First-principles data

We ran PBE on ZrSbH3 in #63 and found that its mass per unit volume is 5.919 g/cm3, its average nearest-neighbor distance is 2.002 Å, its a-axis length is 3.885 Å, its b-axis lattice constant is 10.84 Å, its unit cell dimension c is 5.758 Å and its mean distance d_avg of the 2 nearest atoms from the Sb site is 1.962 Å.
We ran PW91 on Ag3Sb in #221 (under 20 GPa) and found that its V/N is 17.1 Å^3/atom. In experiments on Ag3Sb (Pmm2) at ambient pressure, the volume is 18.69 Å³/atom (diffraction).
We ran rev-vdW-DF2 on Ge4SSe2Te in Pm and found that its a-axis length is 4.467 Å, its b-axis lattice constant is 3.919 Å, its unit cell dimension c is 11.02 Å, its mass per unit volume is 5.235 g/cm3, its average nearest-neighbor distance is 2.563 Å and its conventional unit-cell parameter β is 90.65 deg.
We ran PET-OMat-S+D3(BJ) (machine-learned potential) on Li6S2HBr in #5 and found that its formation energy per atom is -1.18 eV per atom.
When CdZn2Se3 in #156 (+1.5% [11-20] uniaxial strain) is calculated with r²SCAN, the electron effective mass m* is 0.12 m0.
We ran r²SCAN on CuPt-type In0.5Ga0.5P and found that its elastic stiffness c33 is 157.7 GPa, its elastic stiffness c44 is 38.26 GPa, its Poisson's ratio (Voigt–Reuss–Hill average) is 0.261, its Vickers hardness HV from an empirical formula is 6.492 GPa, its longitudinal sound velocity vl (polycrystalline) is 5.459 km s⁻¹ and its transverse sound velocity vt of the polycrystalline aggregate is 3.105 km s⁻¹.
When Y2GeO5 in C2/c (+1.6% biaxial strain in the (001) plane) is calculated with PBE, the distance from Ge to its farthest first-shell neighbor is 1.811 Å and the relative change in the (001) interplanar spacing is -1.602 %.
We ran PBE on ordered Mg0.25Zn0.75O in #156 (+1.2% biaxial strain parallel to (0001)) and found that its theoretical direct band gap is 1.141 eV. Experiment gives Mg0.25Zn0.75O (alloy, P63mc) a band gap of 3.83 eV (film, optical absorption).